## PbO (space group Ibam)
HSE06 results
calculated min. direct gap: 3.33 eV
experimental value: PbO (P4/nmm): smallest direct gap 2.84 eV (300 K, optical absorption)

## Cs2Mg2(NH2)Br5 (space group Amm2)
HSE06 results
calculated min. direct gap: 5.27 eV
calculated band gap with SOC: 5.19 eV

## CsMg6(BF4)F12 (space group C2/m)
HSE06 results
calculated min. direct gap: 8.51 eV

## GeNb2Te4 (space group P2_1/c)
HSE06 results
calculated min. direct gap: 0.51 eV
calculated band gap with SOC: 0.18 eV

## Cs2NiTe2S (space group P1)
HSE06 results
calculated min. direct gap: 1.77 eV
calculated band gap with SOC: 1.76 eV

## BiMn3(IO3)(SeO3)7 (space group P1)
HSE06 results
calculated min. direct gap: 2.18 eV
D_calc: 4.22 g/cc
ΔE vs. competing phases: 37 meV per atom

## RbSrB3O6 (space group C2221)
HSE06 results
calculated min. direct gap: 5.97 eV

## In2HfTe4 (space group P-3m1)
HSE06 results
calculated min. direct gap: 1.10 eV
calculated band gap with SOC: 0.20 eV

## Cd5Al4S11 (space group C2)
HSE06 results
calculated min. direct gap: 3.24 eV

## Cs7GeAs7S15 (space group P1)
HSE06 results
calculated min. direct gap: 2.84 eV

## GaAl3O6 (space group R3)
HSE06 results
calculated min. direct gap: 6.90 eV
calculated band gap with SOC: 6.81 eV
experimental value: GaAl3O6 (alloy, R-3c): band gap 7.88 eV (film, XPS energy-loss onset)

## Sr2LaV2O7 (space group Cmcm)
r²SCAN results
calculated min. direct gap: 0.39 eV

## Hf(CO3)2 (space group P2_1/c)
r²SCAN results
calculated min. direct gap: 4.09 eV

## CsZr2V3O12 (space group P2_13)
HSE06 results
calculated min. direct gap: 4.56 eV

## Sr2Si3O8 (space group P2_1/c)
r²SCAN results
calculated min. direct gap: 5.20 eV

## MgSnAs2 (space group P-4m2)
HSE06+D3 results
calculated min. direct gap: 0.83 eV
D_calc: 4.62 g/cc

## Ag4Hf3S8 (space group P4332)
HSE06 results
calculated min. direct gap: 2.18 eV

## GdHfTaO6 (space group P2_1/c)
HSE06 results
calculated min. direct gap: 6.01 eV

## CuVMo3S8 (space group P21/c)
HSE06 results
calculated min. direct gap: 1.17 eV

## KNaGa2O4 (space group Pc)
HSE06 results
calculated min. direct gap: 4.62 eV
calculated band gap with SOC: 4.62 eV
D_calc: 3.80 g/cc
ΔE vs. competing phases: 25 meV per atom

## Li2BaMgTe3 (space group C2/m)
HSE06 results
calculated min. direct gap: 3.14 eV
calculated band gap with SOC: 2.73 eV

## LuIn3O6 (space group P1)
HSE06 results
calculated min. direct gap: 3.23 eV
calculated band gap with SOC: 3.16 eV

## LiCu2BeAlTe4 (space group Pnma)
HSE06 results
calculated min. direct gap: 1.51 eV

## Na2Ti4O9 (space group P-1)
HSE06 results
calculated min. direct gap: 4.95 eV